First-principles data

At the PBEsol level, Ru₂Cu₃ (space group R3̄m, no. 166) shows a mean atomic volume of 12 Å³/atom. According to HSE06, Na₂K₂ZnBi₂ (space group R3̄m, no. 166) has a mean atomic volume of 41 Å³/atom. According to PBEsol, Ca2MgO3 (space group Immm) has a Debye temperature from elastic constants of 705.5 K. At the Stillinger-Weber (force field) level, Cd₃HgS₄ (space group R3m, no. 160) (+3% biaxial strain in the (11-20) plane, other dimensions held) shows a strain energy of 20.38 meV per atom and a half-trace of the in-plane stress tensor (compression negative) of 4.133 GPa. At the HSE06 level, Ba₂Y₂Ge₂O (space group I4/mmm, no. 139) shows a calculated E_g of 0.0 eV. According to SCAN+rVV10, GaAlTe₂ (space group P6̄m2, no. 187) has a mean atomic volume of 31 Å³/atom. At the HSE06 level, MgZn₅S₄Se₂ (space group P3m1, no. 156) shows an electron band mass of 0.19 m_0. According to HSE06, Ge₂AlTaO₆ (space group R3̄, no. 148) (R-3 order with 0% unlike pairs) has a calculated E_g of 2.0 eV. According to PBEsol, Mg₂HfTiIr₂Zn₂ (space group P4̄m2, no. 115) has a lowest q = 0 optical phonon frequency ν_opt (minus sign if imaginary) of 55.92 cm⁻¹. According to HSE06, Sn₂TiO₄ (space group P4₂/mbc, no. 135) (+4.5% biaxial strain in the (001) plane, other dimensions held) has a calculated smallest direct gap of 2.295 eV. In the lab, Sn2TiO4 (P42/mbc) shows an optical gap of 1.5 eV (roughly, the onset of the photovoltage, at an unstated temperature, by surface photovoltage spectroscopy, on a powder). At the r²SCAN level, Lu₂Al₃P₃S₃ (space group Pmm2, no. 25) shows a mean atomic volume of 25 Å³/atom. According to r2SCAN+rVV10, Mn₂Cl₂BrI (space group R3m, no. 160) (+1% uniaxial strain along [0001], other dimensions held) has a directional harmonic mean hole mass ⟨1/m_h*⟩⁻¹ of 0.644 m_0, a largest atomic spin magnetic moment of 4.537 μ_B, a strain energy of 0.117 meV per atom and a uniaxial stress (+ tensile, − compressive) of 0.233 GPa. At the evGW0@r2SCAN level, HIrS₂ (space group Pmn2₁, no. 31) (remark: doubtful) shows a R at 589 nm of 35.92 %, a n at 589 nm of 3.932 and a k (589 nm) of 0.468. At the r2SCAN0 level, thortveitite (scandium disilicate) (space group C2/m, no. 12) (at 3 GPa) shows a calculated E_g of 7.7 eV. At the r²SCAN level, Co₃FeAl₄ (space group P4/mmm, no. 123) (remark: doubtful: it includes the strain energy of another functional's geometry) shows a heat of formation of -0.4 eV/atom. At the r²SCAN level, VMoCl₆ (space group R3̄, no. 148) shows a magnetic moment of 0.6 μB/atom. At the PBEsol level, SrAuBiSe3 (space group P21/m) shows a heat of formation of -0.8 eV/atom. According to PBEsol, Ba₅YC₆ (space group C2/m, no. 12) (+1.5% uniaxial strain along [010], other dimensions held) has a mean NN distance of 2.591 angstrom, a d_min(C–first shell) of 2.356 angstrom and a maximum distance from C to its first-shell neighbors of 2.455 angstrom. At the r2SCAN-L level, Ag₂WBr₆ (space group R3̄, no. 148) (+1.5% biaxial strain in the (0001) plane, other dimensions held) shows a R at 589 nm of 13.35 %, a n at 589 nm of 1.968, a k (589 nm) of 0.525, a n at 193 nm of 2.163 and a k (193 nm) of 1.024. According to TASK, C₃H₃N₇S₃ (space group P1̄, no. 2) (at 4.5 GPa) has a calculated E_g of 0.6 eV. According to SevenNet-l3i5 (machine-learned potential), UCu₂Si₂ (space group P4/nmm, no. 129) (+3% biaxial strain in the (100) plane) has a mean atomic volume of 16 Å³/atom. In experiments on unstrained UCu2Si2 (I4/mmm), the volume is 15.75 Å³/atom (diffraction). At the GW (G0W0@r2SCAN) level, SnSb₂Te₄ (space group R3̄m, no. 166) (-1.5% uniaxial strain along [1-100]) shows a calculated E_g of 0.4 eV. According to PBEsol, SnSiO₄ (space group F4̄3m, no. 216) has a bulk elastic modulus of 110 GPa. According to LDA, C₄H₇BrINTe₂ (space group Cc, no. 9) (at 3 GPa) has a directional harmonic mean hole mass ⟨1/m_h*⟩⁻¹ of 2.485 m_0.